DFT results

According to DFT-HSE06, CdInGaSe2Te2 (C2) (+2.4% uniaxial strain along [001]) has a calculated E_gap of 1.8 eV. In the lab, GeMg2O4 (spinel, Fd-3m) shows an optical gap of 5.1 eV (film, spectroscopic ellipsometry). According to DFT-PBEsol, spinel GeMg₂O₄ (+1.2% uniaxial strain along [001]) has a calculated E_gap of 3.2 eV. At the optB88-vdW level, Pb₄SeSnTe₄ (No. 12) shows a calculated E_gap of 0.5 eV. At the evGW0@r2SCAN level, Bi2WO6 (Aea2) (-0.75% uniaxial strain along [010]) shows a calculated E_gap of 3.7 eV. At the DFT-r2SCAN level, Cd₅HgSe₄Te₂ (No. 156) (+1.5% uniaxial strain along [11-20]) (remark: doubtful: the gap is so narrow that the bands may be crossed or inverted) shows a calculated E_gap of 0.1 eV. At the AM05+SOC level, Fe₂LaSi₂ (No. 139) shows a calculated E_gap of 0.0 eV. At the evGW0@r2SCAN level, Cu4Zn2Si2Se5S3 (P1) shows a calculated E_gap of 1.9 eV. At the DSH level, cubic CsF₃Pb shows a calculated E_gap of 5.5 eV. At the HSE12s level, ZrIr2Zn (P4/mmm) (+1.5% biaxial strain in the (110) plane) shows a calculated E_gap of 0.0 eV. At the DFT-HSE06 level, H₆RhY (No. 166) shows a calculated E_gap of 1.9 eV. According to DSH+SOC, NaAg4Br5 (I4/mmm) (on the lattice of NaAg4Cl5) has a calculated E_gap of 3.2 eV. As measured, LaNbO4 (monoclinic fergusonite, C2/c) has a band gap of 4.35 eV (powder, UV-vis diffuse reflectance). At the r2SCAN+rVV10 level, LaNbO4 (I41/a) shows a calculated E_gap of 4.7 eV. At the DFT (LDA) level, ordered MgSe₀.₂Te₀.₈ (No. 119) shows a calculated E_gap of 2.0 eV. When unstrained Se2Sn (1T layered hexagonal (trigonal), P-3m1) is measured, the band gap is 1.21 eV (77.6 K, scanning tunneling spectroscopy). At the DD-RSH-CAM level, Se₂Sn (No. 122) (-1.5% uniaxial strain along [110]) shows a calculated E_gap of 2.7 eV. At the DFT-PBEsol level, AgBiF4 (I41/amd) shows a calculated E_gap of 2.8 eV. According to B3PW91, GeHfIrLi (No. 216) (+1.5% shear strain between [001] and [110]) has a calculated E_gap of 2.2 eV.